DFT results

DFT-PBE predicts that nickeline (NiAs) has a theoretical energy band gap of 0.00 eV. In experiments on it, the band gap is 0 eV (niccolite, metallic, no gap).
PBEsol+D3(BJ) gives 2H-SnS$_{2}$ (under biaxial strain of +1% in the (0001) plane, other dimensions fixed) a theoretical energy band gap of 0.97 eV. Measurements on SnS2 (P-3m1) find a band gap of 2.2 eV (n-type).
DFT-HSE06 gives ordered Sc$_{0.5}$Al$_{0.5}$N (space group P3m1, trigonal) (-4.5% biaxial strain parallel to (0001)) a theoretical energy band gap of 4.15 eV.
HSE06@PBE gives cubic AlAs a theoretical energy band gap of 2.09 eV. In the lab, AlAs (F-43m) shows a band gap of 2.16 eV (approximate).
HSE06@PBE gives AlB$_{2}$N$_{2}$P (space group I-4m2, tetragonal) a theoretical energy band gap of 1.92 eV.
DFT-PBEsol predicts that ordered K$_{0.75}$Li$_{0.25}$Br (space group Pm-3m, cubic) has a theoretical energy band gap of 3.99 eV.
GW (G0W0 from PBE) predicts that zincblende BP (space group F-43m, cubic) (+3% biaxial strain parallel to (001)) has a theoretical energy band gap of 1.35 eV. As measured, unstrained BP (F-43m) has a band gap of 2.0 eV (300 K).
DFT-PBE predicts that cubic BaF$_{2}$ has a theoretical energy band gap of 6.64 eV. As measured, it has a band gap of 10.6 eV.
DFT-HSE06 predicts that potassium zinc antimonide (KZnSb) (space group P6$_{3}$/mmc, hexagonal) has a theoretical energy band gap of 1.31 eV.
HSE06@PBE predicts that TlSe-type TlInSe$_{2}$ has a theoretical energy band gap of 1.13 eV. In experiments on it, the band gap is 1.1 eV.
PBE0@PBE gives Ga2AlN3 (space group P3m1) (+1% biaxial strain in the (0001) plane) a theoretical energy band gap of 4.19 eV. In the lab, Ga2AlN3 (alloy, P63mc) shows a band gap of 4.09 eV (film, photoluminescence peak).
DFT-PBE predicts that the Ti-Ag-Cu-Ru compound TiAgCuRu (space group P4mm, tetragonal) (constrained to the TiAgCuAl lattice) has a theoretical energy band gap of 0.00 eV.